Simulation summary

Hf6ScN8 (Fm-3m, no. 225) by r2SCAN → E_f -1.93 eV atom⁻¹
Mo6AlMg2BiO24 (Pc, no. 7) by r2SCAN → incompressibility 24 GPa
BiMg3Al5Te9 (P1), gap: HSE06, wavelength: 589, thickness: 500 by an independent-particle absorption spectrum with spin-orbit coupling (r²SCAN, with HSE06's shift) → theoretical energy of the absorption threshold above the fundamental gap, including spin–orbit interaction 0.15 eV, refractive index at 589 nm including spin-orbit coupling 3.08, birefringence at 589 nm with SOC 0.116
SnGa3Co4 (Im-3m, no. 229) by r²SCAN+rVV10 → volume per atom 12.4 Å^3/atom
TaS2Cl2 (P-1) by r2SCAN → shear modulus 13 GPa, Young's modulus E 33 GPa
Pt3Co (Cmmm, no. 65) by r2SCAN → magnetic moment per atom 0.66 Bohr magnetons per atom; vs measured: Co0.25Pt0.75 (Pm-3m): saturation moment per atom 0.61 μB
Be2ZrScSi2 (P-3m1, no. 164) by r2SCAN → volume per atom 14.8 Å^3/atom
Fe4BeGeB2 (I4/mcm) by r2SCAN → shear modulus 115 GPa, Young's modulus E 289 GPa
N8O15PdP8F48 (Cm, no. 8) by HSE06+D3 → theoretical E_gap with SO coupling 2.85 eV, density 2.65 g/cm3, decomposition energy ΔEd (compound minus competing phases) 21 meV/atom
CuLaOSe (P4/nmm, no. 129) by r2SCAN → magnetic moment per atom 0.00 Bohr magnetons per atom
SnNi2Zr2(110) surface (P42/mnm, no. 136), NM calculation by r2SCAN → specific surface energy 1.87 J/m²
HfRe (Pm-3m) by PBEsol → density 17.79 g/cm3, decomposition energy ΔEd (compound minus competing phases) 9 meV/atom, N(EF) 0.62 per eV per atom
HfBaSi3O9 (P-6c2, no. 188) by an estimate of Ce³⁺'s light (PBEsol ΔSCF and a learned potential's force constants, scaled to measurement) → estimated Ce³⁺ 5d→4f emission energy 3.46 eV
SiSe2(301) surface (I-42d, no. 122) by r2SCAN → Ead (intact CH4, r2SCAN) -0.06 eV
W2HgSe2S2 (P-3m1, no. 164) by HSE06 → theoretical smallest direct gap 0.95 eV, theoretical E_gap with SO coupling 0.52 eV
TaCs3Te4 (Pnma, no. 62) by r²SCAN+rVV10 → density 4.94 g/cm3, decomposition energy ΔEd (compound minus competing phases) -95 meV/atom, cohesive energy per atom 3.63 eV atom⁻¹